Calculations on C₁₆H₁₆N₂OS (space group P-1, #2) with r2SCAN+rVV10 yield a nearest neighbours (H–N) of 1.02 Å, a nearest neighbours (C–H) of 1.08 Å, a nearest neighbours (C–O) of 1.23 Å, a nearest neighbours (C–N) of 1.34 Å, a nearest neighbours (C–C) of 1.39 Å and a nearest neighbours (C–S) of 1.67 Å.
Calculations on KBa₂NpS₅ (space group Immm, #71) with r2SCAN+rVV10 yield a distance to the next valence band of its spin of 0.26 eV.
With r2SCAN, we obtain for Ti₃Ag₂In₃ (space group Immm, #71) an electrons per atom (filled shells, In 5p) of 2.6 and a band centre from the Fermi level (filled shells, In 5p) of -3.15 eV.
Calculations on CsRbGa2Br8 (space group R-3) with r2SCAN + spin-orbit coupling yield a r2SCAN gap with the coupling of 4.09 eV.
With r2SCAN, we obtain for CoNiZnGe (space group F-43m, #216) a magnetisation of 0.35 T and a spin polarisation at Fermi level of 18 %.
Calculations on Tl₃Ce₂NpS₆ (space group C2/m, #12) with HSE06 yield a calculated least direct gap of 2.45 eV.
Calculations on Hf3Zr2Bi2 (space group C2/m) with r2SCAN yield an electrons per atom (filled shells, Bi 6p) of 3.6 and a band centre from the Fermi level (filled shells, Bi 6p) of -3.56 eV.
Calculations on CsRb₂CeI₈ (space group P2/m, #10) with r2SCAN+rVV10 yield a quadrupole coupling size (Rb) of 6.20 MHz and a highest NQR line (Rb) of 3.26 MHz.
Calculations on EuHgPb (space group P6₃mc, #186) with r2SCAN yield a largest spin moment within a sphere of 6.92 μB and a best other order less best altermagnet of -16 meV per magnetic atom.
With r2SCAN, we obtain for Zr4Mn2In5 (space group P2/m) a states at the Fermi level per eV per atom of its element (Zr 4d) of 0.66, a states at the Fermi level per eV per atom of its element (Mn 3d) of 0.67, a states at the Fermi level per eV per atom of its element (In 5s) of 0.031 and a states at the Fermi level per eV per atom of its element (In 5p) of 0.21.
Calculations on Sc₃Zr (space group P6₃/mmc, #194) with r2SCAN yield a magnetisation of 0.20 T and a spin polarisation at Fermi level of -45 %.
With r2SCAN, we obtain for Zr₆Ni₁₆Al₇ (space group Fm-3m, #225) a plasma frequency of 2.32 eV, a rms Fermi velocity of 1.89 ×10⁵ m/s and a resistivity times mean free path of 18.9 ×10⁻¹⁶ Ω m².
With r2SCAN, we obtain for Sc₆Ge₂SiS₃ (space group C2/m, #12) a permittivity at 633 nm (ε1) of 3.9 and a permittivity at 633 nm (ε2) of 14.
Calculations on Sr₂Pt₄AuSi₃ (space group P-4m2, #115) with r2SCAN yield a field gradient Vzz (Sr) of 2.35 ×10²¹ V/m², a field gradient's asymmetry (Sr) of 0.25, a quadrupole coupling size (Sr) of 17.4 MHz and a highest NQR line (Sr) of 2.88 MHz.
With r2SCAN, we obtain for Zr₂Ti₅NbCo₂ (space group P4/mbm, #127) a calculated band gap of 0.0 eV.
With r2SCAN+rVV10, we obtain for RbGdHgS3 (space group Cmcm) a net moment of 0.0 μB/atom.
Calculations on VHSe (space group P2₁/m, #11) with r2SCAN+rVV10 yield an absorption of a small sphere in water (400 to 700 nm) of 9.6 μm²/μm³ and an absorption of a small sphere in water (700 to 1350 nm) of 5.4 μm²/μm³.
With r2SCAN, we obtain for Li₄HoEr₃S₈ (space group R-3m, #166) a nearest neighbours (Er–S) of 2.70 Å, a nearest neighbours (Ho–S) of 2.71 Å and a nearest neighbours (Li–S) of 2.71 Å.
With r2SCAN, we obtain for MgGaAl (space group Pnma) a plasma frequency of 5.12 eV, a rms Fermi velocity of 8.26 ×10⁵ m/s, a resistivity times mean free path of 16.3 ×10⁻¹⁶ Ω m², a lowest plasma frequency of 4.10 eV, a highest plasma frequency of 6.34 eV and a resistivity times mean free path along best axis of 11.0 ×10⁻¹⁶ Ω m².
Calculations on La₂RuPt₃Al₄ (space group P-4m2, #115) with r2SCAN yield an energy of formation of -1.1 eV/atom.
Calculations on CsLiMoO₄ (space group P6₃, #173) with r2SCAN + spin-orbit coupling yield a r2SCAN gap with the coupling of 4.98 eV. Experimentally, CsLiMoO4 (F-43m) has an optical gap of 4.2 eV (single crystal, optical absorption edge).
With r2SCAN, we obtain for BaRh₂Ga₂ (space group Fddd, #70) a field gradient Vzz (Ba) of 11.5 ×10²¹ V/m², a field gradient's asymmetry (Ba) of 0.95, a quadrupole coupling size (Ba) of 65.6 MHz, a highest NQR line (Ba) of 37.5 MHz, a field gradient Vzz (Rh) of 8.51 ×10²¹ V/m² and a field gradient's asymmetry (Rh) of 0.00.
With r2SCAN, we obtain for LaPd2P2 (space group I4/mmm) an absorption of a small sphere in water (400 to 700 nm) of 15 μm²/μm³ and an absorption of a small sphere in water (700 to 1350 nm) of 7.6 μm²/μm³.
With r2SCAN+U, we obtain for MnTaO₃F (space group P-1, #2) an electron mass (along a) of 1.1 m_e, an electron mass (at 7° from b) of 7.3 m_e and an electron mass (at 7° from the normal to the ab plane) of 23 m_e.